First-principles data

| crystal | symmetry | system | theory | remark | result | expt. |
|---|---|---|---|---|---|---|
| Hf2S | P63/mmc | - | PBEsol | doubtful | density of electronic states g(E) within roughly 0.2 eV on either side of the Fermi level 0.456 states/eV per atom | - |
| Al<sub>2</sub>GaYN<sub>4</sub> | P-42m | - | PET-MAD-S 1.6 (machine-learned potential) | - | bulk modulus 172 GPa | - |
| CoAuP | F-43m | - | MACE-MPA-0 (machine-learned potential) | without LO-TO splitting | ω<sub>max</sub>(Γ) 236 cm⁻¹ | - |
| AlB<sub>7</sub>N<sub>8</sub> | P3m1 | +1% (0001) biaxial strain, out-of-plane dimension fixed | r2SCAN | - | mean nearest-neighbour distance 1.576 Å; shortest bond length from B to its first coordination sphere 1.533 Å; longest B bond length in the first coordination shell 1.618 Å | - |
| RuNbAs | F-43m | - | PBEsol | - | V/N 17.1 Å³ per atom | - |
| AlZn<sub>3</sub>Mg<sub>2</sub> | R-3m | -0.8% biaxial strain parallel to (0001) | PBEsol | - | V/N 16.5 Å³ per atom | - |
| CsBrF | I4/mmm | - | PBEsol | - | calculated smallest direct gap 2.629 eV | - |
| Cs<sub>2</sub>O | Fm-3m | in the Rb<sub>2</sub>O lattice | PBE0-1/3 | - | calculated smallest direct gap 4.444 eV | unstrained Cs2O (R-3m): smallest direct gap 2.2 eV (powder, 4.2 K, optical absorption) |
| TiGeSi | F222 | - | TM | - | calculated band-gap energy 0.00 eV | - |
| WTa<sub>5</sub> | P-3m1 | at p = 4 GPa | r2SCAN | - | V/N 17.3 Å³ per atom | - |
| Zn<sub>5</sub>MgS<sub>2</sub>Se<sub>4</sub> | Cm | - | HSE03 | - | calculated band-gap energy 2.52 eV | - |
| Mg<sub>2</sub>SiSe<sub>4</sub> | I-42m | - | PBEsol | - | m<sub>e</sub>* 0.24 m_e | - |
| Sc<sub>2</sub>Se<sub>3</sub> | Immm | - | r2SCAN | - | shear modulus (VRH average) 34.96 GPa; VRH Young's modulus 85.73 GPa; ν (Hill average) 0.226; polycrystalline P-wave velocity 4.731 km/s; isotropic aggregate V<sub>S</sub> 2.814 km/s | - |
| La<sub>2</sub>PSe | P4/mmm | in the La<sub>2</sub>AsSe lattice | r2SCAN | - | intrinsic resistivity at 300 K 21.7 μΩ cm | - |
| MgY2O4 | Cmce | - | PBEsol | - | V/N 12.1 Å³ per atom | - |
| CaNaCO<sub>3</sub>F | P-6m2 | - | GW (G₀W₀@r2SCAN) | - | calculated smallest direct gap 6.898 eV | - |